Crystal & Symmetry & System & Method & Remark & Result & lab value \\
\hline
W2IrPt & Pmm2 & - & PET-MAD-S 1.6 (machine-learned potential) & - & ΔH$_{f}$ -0.30 eV per atom & - \\
Sn$_{2}$Si$_{3}$C$_{4}$Ge & P3m1, No. 156 & -1.5% biaxial strain in the (0001) plane & PBEsol & - & D(E) averaged from about 0.2 eV below to about 0.2 eV above E$_{F}$ 0.149 states/eV per atom & - \\
CdI2-type iron(II) iodide & - & - & rev-vdW-DF2 & - & cell volume per atom 30.4 A^3/atom & - \\
Nb$_{2}$LiNaO$_{6}$ & R3, No. 146 & - & PBEsol & - & cell volume per atom 11.4 A^3/atom & - \\
Mo$_{3}$WS$_{4}$Se$_{4}$ & Pm, No. 6 & -3% biaxial strain in the (001) plane & GFN1-xTB (tight binding) & doubtful: it relaxed to a cell whose proportions differ from the given one's by over 8% & conduction-band effective mass 0.71 m0 & - \\
Al$_{2}$YLaO$_{6}$ & I-42m, No. 121 & -3% biaxial strain in the (001) plane & PBE & - & energy difference ΔE with respect to the unstrained lattice 21.50 meV per atom; average in-plane stress (tensile positive) -11.04 GPa & - \\
tetragonal perovskite barium titanate & - & at 2 GPa & HSE06 & - & calculated lowest direct band-gap energy E$_{dir}$ 3.551 eV & BaTiO3 (P4mm) at ambient pressure: smallest direct gap = 3.05 eV (298 K, optical absorption) \\
In$_{2}$PAs & P-4m2, No. 115 & +2.25% uniaxial strain along [001] & LDA & without LO-TO splitting & top zone-centre optical mode 301 cm⁻¹ & - \\
sodium oxide & Pn-3m, No. 224 & - & revPBE+D3(BJ) & - & calculated band gap 0.79 eV & - \\
Cd$_{2}$CaAs$_{2}$ & P-3m1, No. 164 & - & revPBE & - & calculated lowest direct band-gap energy E$_{dir}$ 0.205 eV & - \\
rock salt tin telluride & Fm-3m, No. 225 & at 1.5 GPa & PET-OMat-S (machine-learned potential) & - & cell volume per atom 31.7 A^3/atom & SnTe (Fm-3m) at ambient pressure: volume = 31.55 Å³/atom (diffraction) \\
PdPt$_{3}$Ge$_{2}$Si$_{2}$ & Pm, No. 6 & at 4 GPa & PW91 & - & D(E) averaged from about 0.2 eV below to about 0.2 eV above E$_{F}$ 0.252 states/eV per atom & - \\
K$_{4}$Sb$_{3}$Br$_{3}$ & Cm, No. 8 & - & PET-OMAD-S (machine-learned potential) & - & ΔH$_{f}$ -0.96 eV per atom & - \\
HZO & Pc, No. 7 & - & PBEsol & doubtful & conduction-band effective mass 1.76 m0 & - \\
potassium tetrabromopalladate(II) & P4/mmm, No. 123 & - & RPBE & doubtful & harmonic mean of the directional hole effective masses 5.342 m0 & - \\
CoIrMn$_{2}$Ge$_{2}$ & P-6m2, No. 187 & -1% biaxial strain in the (0001) plane & PBEsol & - & D(E) averaged from about 0.2 eV below to about 0.2 eV above E$_{F}$ 0.715 states/eV per atom; spin polarization near the Fermi level -3.87 %; largest local magnetic moment (spin contribution) 2.595 μ_B; energy difference ΔE with respect to the unstrained lattice 3.748 meV per atom; average in-plane stress (tensile positive) -4.944 GPa & - \\